Calculated properties

With HSE06 hybrid DFT, we obtain for half-Heusler yttrium platinum antimonide a calculated energy gap of 0.8 eV. Experimentally, it has a band gap of 0.16 eV (high-temperature resistivity). Calculations on LiNi3AlO5 (space group Cm) with r²SCAN+U yield a calculated energy gap of 3.5 eV.